crystal  space group  case  method  remark  result  experiment
Ni4AuIn  C2/m  at 5 GPa  SCAN  -  mean density of states in a window of roughly ±0.2 eV centred on EF 1.162 states/eV per atom  -
Co₂Ga₂Sn  P-3m1, trigonal  -  DFT (LDA)  -  mean atomic volume 14 Å³ per atom  -
Ti2HfIr2CoAl2  P-4m2  -  MACE-MPA-0 (machine-learned potential)  -  elastic constant C44 73.96 GPa; νH 0.385; longitudinal sound velocity vl (polycrystalline) 4.574 km s⁻¹; polycrystalline transverse sound velocity 1.981 km s⁻¹; θD from the mean sound velocity 268.9 K  -
Ta₂Ru₂Al  P4/mbm, tetragonal  -  DFT-r2SCAN  -  mean density of states in a window of roughly ±0.2 eV centred on EF 0.667 states/eV per atom  -
La₂GeCl₂  R-3m, rhombohedral  under biaxial strain of +0.8% in the (0001) plane  HSE06+D3  -  mean atomic volume 32 Å³ per atom  -
Co8NiPt  P3m1  -  EAM (force field)  -  elastic constant C44 61.37 GPa; νH 0.353; longitudinal sound velocity vl (polycrystalline) 5.023 km s⁻¹; polycrystalline transverse sound velocity 2.397 km s⁻¹; θD from the mean sound velocity 355.8 K  -
Nb2NiAl3  P63/mmc  +1.2% biaxial strain in the (10-10) plane  DFT-r2SCAN  -  lattice parameter c 7.881 Å; theoretical density 6.001 g cm⁻³; mean distance to the closest neighbouring atom 2.593 Å; minimum first-shell coordination distance d_min of Ni 2.462 Å; distance from Ni to its farthest first-shell neighbor 2.474 Å; lattice strain perpendicular to the (10-10) planes -0.619 %  -
TaWCo₆  Pmm2, orthorhombic  under biaxial strain of +2% in the (001) plane  rev-vdW-DF2  -  net magnetization 0.3 μB/atom  -
Cs₃K₂AgSb₂  R-3m, rhombohedral  under biaxial strain of -1.2% in the (10-10) plane  DFT-r2SCAN  -  ΔE vs. the undeformed cell 1.525 meV per atom; average in-plane stress (σxx + σyy)/2 (tensile > 0) -0.451 GPa  -
Sr₅Ba  P4/mmm, tetragonal  in the unit cell of Sr₅Ca  r²SCAN-L  -  mean density of states in a window of roughly ±0.2 eV centred on EF 1.301 states/eV per atom  -
delafossite YCuO₂  R-3m, rhombohedral  under biaxial strain of +2.4% in the (10-10) plane  QSGW  -  computed band gap Eg 5.1 eV  unstrained YCuO2 (phase not stated): optical gap = 3.5 eV
PtAlIn  P4/nmm  +1.5% uniaxial strain along [100]  DFT-PBEsol  -  mean atomic volume 19 Å³ per atom  -
B19 TiPd  Pmma, orthorhombic  ε = +1% along [001], all other strain components zero  rev-vdW-DF2  -  mean density of states in a window of roughly ±0.2 eV centred on EF 1.138 states/eV per atom; Fermi velocity averaged over the Fermi surface 3.007 10⁵ m/s  -
Sc₂PSe  Pmmn, orthorhombic  in the unit cell of Sc₂AsSe  DFT-HSE06  -  mean density of states in a window of roughly ±0.2 eV centred on EF 0.277 states/eV per atom; polycrystalline shear modulus in the Voigt-Reuss-Hill approximation 57.35 GPa; E_Hill 138.2 GPa; νH 0.205; longitudinal sound velocity vl (polycrystalline) 6.151 km s⁻¹; polycrystalline transverse sound velocity 3.748 km s⁻¹  -
Ti3SnC  Pm-3m  -  DFT-HSE06  -  mean density of states in a window of roughly ±0.2 eV centred on EF 0.498 states/eV per atom  -
C₈H₁₂Cl₄N₄O₂V₂  P-1, triclinic  external pressure of 2 GPa  LDA+U  -  net magnetization 0.1 μB/atom  -
RuAl₂  Fm-3m, cubic  -  DFT-HSE06  -  computed band gap Eg 0.0 eV  RuAl2 (Fddd): band gap = 0.3 eV (polycrystal, 95% dense, Arrhenius fit of resistivity above 500 K)
Cs₂BaCdAs₂  C2, monoclinic  -  DFT-PBEsol  -  electron effective mass m* 0.17 m0  -
Ag2MgCl2Br2  Cmmm  -  DFT (LDA)  -  computed direct gap Eg,dir 0.849 eV  -
IBrCl2  P-1  -  PET-MAD-S 1.6+D3(BJ) (machine-learned potential)  -  compression modulus 10 GPa  -
CrHfCN  R3m  -  rSCAN  not the ground state; doubtful: it includes the strain energy of another functional's geometry  ΔEf -1.0 eV/atom  -
La₂GeBr₂  P-3m1, trigonal  -  rev-vdW-DF2+SOC  -  electron effective mass m* 0.30 m0  -
Cr4NbGa3  I4/mmm  -  DFT-PBEsol  -  net magnetization 1.0 μB/atom  -
Cu₆SnO₈  Fm-3m, cubic  external pressure of 6 GPa  DFT-PBEsol  -  mean atomic volume 12 Å³ per atom  -